* Fe2Mn3ZnO8 in Imm2, #44: r2SCAN+U formation energy -1.87 eV/atom
* Cd(OH)2 in Pmn21: r2SCAN+D3 formation energy -1.16 eV/atom; vs expt.: Cd(OH)2 (hexagonal, P-3m1): formation enthalpy -560.7 kJ/mol (298 K)
* In4Co2Sc5 in Pbam, #55: r2SCAN meta-GGA formation energy -0.49 eV/atom
* Mg2CuBSe4 in Pc, #7: r2SCAN+rVV10 formation energy -0.77 eV/atom
* W2Ta3Ge3B in P6_3/mcm, #193: GGA-PBE formation energy -0.24 eV/atom
* AuMnF5 in P-1, #2: r2SCAN+U formation energy -1.99 eV/atom
* gamma-manganese(III) oxyhydroxide: r2SCAN+U+rVV10 formation energy -1.70 eV/atom; vs expt.: formation enthalpy -577 kJ/mol, or -1.5 eV/atom (monoclinic, 298 K)
* KMnCrCl6 in P312: GGA-PBE formation energy -1.36 eV/atom
* CoSO4 in I-4: r2SCAN+U formation energy -1.50 eV/atom; vs expt.: CoSO4 (orthorhombic): formation enthalpy -868.2 kJ/mol (298 K)
* LiCo2Se2 in P-4m2: r2SCAN meta-GGA formation energy -0.49 eV/atom
* Ti2SiB2 in P6_3/mmc, #194: r2SCAN meta-GGA formation energy -0.89 eV/atom
* double perovskite IrMgLa2O6: r2SCAN meta-GGA formation energy -2.78 eV/atom
* bismuth tribromide in Cmc2_1, #36: r2SCAN+D4 formation energy -0.81 eV/atom; vs expt.: BiBr3 (P21/c): formation enthalpy -276 kJ/mol (298 K)
* Cu3Mn2Si in P6_3/mmc, #194: r2SCAN meta-GGA formation energy -0.19 eV/atom
* Pt9Nd8Sb7 in F-43m, #216: r2SCAN meta-GGA formation energy -1.21 eV/atom
* CoMn3P4 in Pm, #6: r2SCAN meta-GGA formation energy -0.55 eV/atom
* Rb2Pb3O7 in P31m: r2SCAN+rVV10 formation energy -1.10 eV/atom
* RbTeF5 in Cmcm, #63: r2SCAN meta-GGA formation energy -2.57 eV/atom
* chromium ferrite in Imma, #74: r2SCAN meta-GGA formation energy -1.88 eV/atom
* niobium oxydibromide in C2, #5: GGA-PBE formation energy -1.59 eV/atom
* Bi2Ge3Te6 in R3m: r2SCAN+rVV10 formation energy -0.12 eV/atom; vs expt.: Bi2Ge3Te6 (R-3m): formation enthalpy -266.9 kJ/mol (powder, 298 K, EMF of concentration cells)
* TaO2Br in Cmcm: r2SCAN meta-GGA formation energy -2.51 eV/atom
* ordered CsIn0.5Ga0.5Br3 in Fm-3m, #225: r2SCAN+rVV10 formation energy -1.39 eV/atom
* PtAl2I8 in C2/m: r2SCAN+rVV10 formation energy -0.57 eV/atom